Simulation summary

Compound  Symmetry  System  expt.  Method  Remark  Result
PbCdSeTe  No. 160  -  -  DFT (LDA)  without LO-TO splitting  top zone-centre optical mode 135 cm-1
wurtzite SiGe  No. 186  (10-10) face, d_slab = 16.9 Å, hydrogen termination  -  HSE06@PBE  -  CBM depth below vacuum 3.38 eV
Pb2HfTiO6  No. 123  -  -  SevenNet-l3i5 (machine-learned potential)  -  mean atomic volume 13.4 Å^3/atom
In4Ga4SSe7  No. 6  -  -  SevenNet-0+D3(BJ) (machine-learned potential)  -  VRH shear modulus G 13.74 GPa; aggregate Young's modulus Y (VRH) 36.10 GPa; Poisson's ratio (Voigt–Reuss–Hill average) 0.314
GaAlO3  No. 160  atomically thin sheet, layer count 2  -  LDA+SOC  doubtful  E_vac − EF 8.65 eV
lead monoxide (PbO)  No. 31  atomically thin sheet, layer count 4  -  rev-vdW-DF2  -  mean nearest-neighbour distance 2.248 Å; z_max − z_min of the atomic positions 21.07 Å; average interlayer spacing 6.096 Å
IrPt  No. 166  -  -  DFT (LDA)  -  calculated electronic band gap 0.00 eV
HfV2C3  No. 71  -  -  DFT (PBE)  -  electronic DOS in a window of about ±0.4 eV centered on the Fermi energy 0.472 states/eV per atom
B1 hafnium monocarbide  -  (001) face, film 14.0 angstroms in thickness  HfC (phase not stated): mean surface energy = 2.13 J/m² (1723 K, multiphase equilibrium)  RPBE  doubtful: it includes the strain energy of another functional's geometry  E_surf 1.63 J/m2
B2 iron rhodium  No. 221  -  ordered moment = 3.3 μB (CsCl type, for Fe, antiferromagnetic state, low temperature, near-equiatomic)  RPBE  -  electronic DOS in a window of about ±0.2 eV centered on the Fermi energy 0.934 states/eV per atom; Fermi-surface average of vF 3.075 10⁵ m/s; spin polarisation near the Fermi level -80.22 %; maximum local spin moment 3.179 μ_B
In4AlAs2Sb3  No. 8  (010) face, film 4.5 angstroms in thickness  -  DFT (PBEsol)  -  VBM depth below vacuum 5.01 eV
SnGeSi4O12  No. 21  -  -  DFT (r2SCAN)  doubtful  directionally averaged hole effective mass (harmonic mean) 2.348 m0
β-GaSe  P63/mmc  sheet, 1 layer  GaSe (phase not stated): electron affinity = 3.35 eV  DFT (LDA)  -  CBM depth below vacuum 3.91 eV
MoSi3C4  P3m1  neutral C vacancy (site 3 of 4), 32-atom cell  -  DFT (PBE)  -  electronic DOS in a window of about ±0.4 eV centered on the Fermi energy 0.285 states/eV per atom
Si3CGe2  No. 119  neutral Si-on-Ge antisite defect (Si_{Ge}), 30 atoms per supercell  -  TPSS  -  electronic DOS in a window of about ±0.4 eV centered on the Fermi energy 0.066 states/eV per atom
rutile GeO2  P42/mnm  (100) surface, 11.1 Å film  bulk GeO2 (rutile, P42/mnm): band gap = 4.68 eV (10 K, optical absorption)  HSE06@PBE  -  calculated min. direct gap 3.735 eV
L10 FeNi  -  (110) face, film 8.7 angstroms in thickness  -  DFT (PBEsol)  -  E_vac − EF 4.72 eV
CSiO4  No. 109  substitutional Ga on the C site (Ga_{C}), 12.5% Ga substitution  -  DFT (PBEsol)  -  net spin magnetization integrated over the cell 1 μ_B; maximum local spin moment 0.344 μ_B
La5Pb3  No. 193  substitutional K on the La site (K_{La}) (8-fold site), on 1 of 20 sublattice sites  -  DFT (PBE)  -  energy of substitution 1.24 eV
titanium monosilicide (TiSi)  No. 65  (100) face, film 9.0 angstroms in thickness  -  DFT (PBEsol)  -  E_surf 1.78 J/m2
Zn2GaAl3O8  P1  neutral Ga-on-Al antisite (site 1 of 3), 28-atom cell  -  HSE06@PBE  -  calculated widest gap in the density of states around EF 4.141 eV; calculated gap between the highest occupied and lowest unoccupied levels 4.141 eV
Na2CO3  C2/m  B substituting for C, 12.5% B  -  DFT (r2SCAN)  -  net spin magnetization integrated over the cell 1 μ_B; maximum local spin moment 0.245 μ_B
Hf2GeSiO8  No. 82  -  -  DFT (PBEsol)  -  mean atomic volume 9.9 Å^3/atom
Sc7AlN8  No. 65  -  -  hybrid DFT (HSE06)  -  calculated widest gap in the density of states around EF 0.986 eV; calculated gap between the highest occupied and lowest unoccupied levels 0.986 eV
TiMoN  I-4m2  (100) surface, 8.5 Å film  -  DFT (r2SCAN)  -  electronic DOS in a window of about ±0.2 eV centered on the Fermi energy 0.674 states/eV per atom
w-BN  P63mc  (11-20) surface, 5.1 Å film  BN (cubic, F-43m): electron affinity = -0.3 eV  DFT (PBE)  -  CBM depth below vacuum 2.62 eV
Ge2BiSbTe5  Cm  (010) surface, 9.3 Å film  -  DFT (PBEsol)  -  VBM depth below vacuum 4.68 eV
HgZnSe2  No. 160  neutral Hg-on-Zn antisite defect (Hg_{Zn}), vs. pure elements, 28 atoms/cell  -  PET-OMat-S (machine-learned potential)  -  formation energy 0.94 eV
In2Ga2AlP5  No. 8  (010) face, film 7.9 angstroms in thickness  -  r2SCAN+D4  doubtful: it includes the strain energy of another functional's geometry  E_surf 0.92 J/m2
SnGeSiN4  No. 6  -  -  DFT (LDA)  -  calculated widest gap in the density of states around EF 1.504 eV; calculated gap between the highest occupied and lowest unoccupied levels 1.504 eV
BaAlBO3F2  No. 190  -  optical gap = 7.52 eV (UV absorption edge)  HSE06@PBE  -  calculated widest gap in the density of states around EF 8.291 eV; calculated gap between the highest occupied and lowest unoccupied levels 8.291 eV
HfTiSi4  Amm2  (010) surface, 7.2 Å film  -  RPBE  doubtful: it includes the strain energy of another functional's geometry  E_surf 1.75 J/m2